Calculated properties

PET-OMat-S (machine-learned potential) gives YAl2S3 [P-3m1] a Voigt–Reuss–Hill shear modulus of 41.96 GPa, an E_VRH of 103.9 GPa, an elastic tensor component C11 of 109.4 GPa, an elastic tensor component C12 of 23.73 GPa, an elastic tensor component C13 of 54.60 GPa and an elastic tensor component C33 of 121.8 GPa. PET-OMat-S (machine-learned potential) predicts that Ta2Al5Co [Cmmm] (remark: not the ground state) has a polycrystalline transverse sound velocity of 3.057 km s⁻¹ and a Debye temperature from elastic wave velocities of 406.7 K. r²SCAN predicts that ScCu2GaO4 [P-3m1] has a formation energy of -2.05 eV atom⁻¹. MACE-MPA-0 (machine-learned potential) predicts that Ag2HfSe3 [Imm2] has an average volume per atom of 28.6 A^3/atom. SevenNet-0 (machine-learned potential) predicts that CdP2 [Pna21] has a formation energy of -0.15 eV atom⁻¹. PBEsol+DMFT gives ZrMoN [P4/nmm] a maximum dynamically screened moment of a d shell in the paramagnetic state of 0.000 μ_B, a largest instantaneous d-shell magnetic moment of 1.736 μ_B and a quasiparticle mass enhancement factor m*/mb of 1.073. GGA-PBEsol predicts that Hg4SSe2Te [P3m1] has an average volume per atom of 29.3 A^3/atom. GGA-PBEsol gives InAl2N3 [P-3m1] (pressurized to 1.5 GPa) a lowest zone-center optical phonon frequency (negative if imaginary) of 156.8 1/cm, a Tr(κL)/3 at 300 K of 15.60 W/mK, a κL perpendicular to c at 300 K of 16.65 W/mK, a phonon thermal conductivity along the c-axis at 300 K of 13.50 W/mK and an average κL at 300 K (isotopically pure) of 15.62 W/mK. r2SCAN+rVV10 predicts that ordered Cd0.8Hg0.2S [I-4m2] (remark: doubtful: it includes the strain energy of another functional's geometry) has a formation energy of -0.72 eV atom⁻¹. HSE predicts that NbRu2Zn [Fm-3m] (at 10 GPa) (remark: without LO-TO splitting) has an ω_max(Γ) of 227 1/cm. DFT-LDA gives ordered ZrSiTe0.5Se0.5 [P4mm] (biaxial ε∥ = +2%, (110) plane) an electronic density of states near the Fermi level (within about 0.2 eV) of 0.190 states/eV per atom. r²SCAN gives Ba3Ti2O6 [I4/mmm] an elastic tensor component C33 of 141.5 GPa, an elastic tensor component C44 of 45.25 GPa, a polycrystalline Poisson's ratio ν (Hill average) of 0.266, a polycrystalline longitudinal elastic wave velocity vl of 5.651 km s⁻¹, a polycrystalline transverse sound velocity of 3.191 km s⁻¹ and a Debye temperature from elastic wave velocities of 422.0 K. SevenNet-l3i5 (machine-learned potential) gives CaRuAs [P-6m2] an elastic tensor component C44 of 11.57 GPa, a polycrystalline Poisson's ratio ν (Hill average) of 0.406, a polycrystalline longitudinal elastic wave velocity vl of 3.925 km s⁻¹, a polycrystalline transverse sound velocity of 1.564 km s⁻¹ and a Debye temperature from elastic wave velocities of 190.1 K. SCAN predicts that fcc platinum (+2% axial strain in the [001] direction) has a ρ0λ within the basal plane of 3.507 10⁻¹⁶ Ω m², a (ρλ)_c of 3.610 10⁻¹⁶ Ω m², an E_strained − E_unstrained of 2.281 meV per atom and a uniaxial stress σ (positive in tension) of 2.817 GPa. DFT-LDA gives Ti2TaZn [P4/mmm] a calculated VBM–CBM gap of 0.00 eV. GGA-PBEsol gives Ti3MoRu2 [P4/mmm] an electronic density of states near the Fermi level (within about 0.4 eV) of 0.670 states/eV per atom. HSE gives In8SnPb [C2/m] (biaxial ε∥ = -1.6%, (010) plane) a calculated VBM–CBM gap of 0.00 eV. r²SCAN gives ordered In0.4Ga0.6As0.8Sb0.2 [R3m] a lowest zone-center optical phonon frequency (negative if imaginary) of 30.27 1/cm. PET-OMat-S (machine-learned potential) predicts that V4WFe [Cmmm] has a bulk modulus K of 207 GPa. r²SCAN predicts that α-plumbic oxide has a lowest zone-center optical phonon frequency (negative if imaginary) of 82.52 1/cm. GGA-PBEsol predicts that TiV2Mn3 [P4/mmm] has an electronic density of states near the Fermi level (within about 0.2 eV) of 0.596 states/eV per atom, a spin polarisation of the electronic states near the Fermi level of -16.26 %, a Voigt–Reuss–Hill shear modulus of 105.1 GPa, an E_VRH of 274.2 GPa, an elastic tensor component C11 of 460.4 GPa and an elastic tensor component C12 of 127.2 GPa. HSE gives Li4RaSb2 [R-3m] (+1% biaxial strain in the (0001) plane) (remark: without LO-TO splitting) an ω_max(Γ) of 347 1/cm. r²SCAN predicts that RbTe [Pbam] (remark: without LO-TO splitting) has an ω_max(Γ) of 165 1/cm. GGA-PBEsol gives AlB4P4Sb [I-4] a polarization-averaged long-wavelength refractive index of 3.302. r²SCAN predicts that zinc-blende BP [F-43m] (-1% biaxial strain in the (110) plane) has an average volume per atom of 11.4 A^3/atom. As measured, unstrained BP (F-43m) has a volume of 11.77 Å³/atom (diffraction). PBEsol+DMFT gives dititanium nitride [Pnnm] (at the lattice parameters of Hf2N) a maximum dynamically screened moment of a d shell in the paramagnetic state of 0.127 μ_B, a largest instantaneous d-shell magnetic moment of 1.575 μ_B and a quasiparticle mass enhancement factor m*/mb of 1.240. GGA-PBEsol gives B2NP [P-4m2] ((001) in-plane biaxial strain of +2.4%, no out-of-plane cell relaxation) a hole effective mass (harmonic mean over directions) of 0.283 m_e, an E_strained − E_unstrained of 16.01 meV per atom and an average in-plane stress (tensile positive) of 12.08 GPa. r2SCAN+D3(BJ)-ATM predicts that NbSbP2O10 [P4mm] (biaxial ε∥ = +1.6%, (001) plane) has an average volume per atom of 11.9 A^3/atom. GGA-PBEsol predicts that Pb6SSe5 [C2/m] has a bulk modulus K of 54 GPa. WC gives TaRuC [P-62m] an electronic density of states near the Fermi level (within about 0.2 eV) of 0.523 states/eV per atom. MACE-MPA-0 (machine-learned potential) predicts that D019 MoIr3 has a formation energy of -0.32 eV atom⁻¹. HISS predicts that BeCdSn2SbAs3 [Cm] ((001) in-plane biaxial strain of -3.6%, no out-of-plane cell relaxation) has a calculated minimum direct band gap of 0.927 eV, an E_strained − E_unstrained of 33.61 meV per atom and an average in-plane stress (tensile positive) of -6.208 GPa.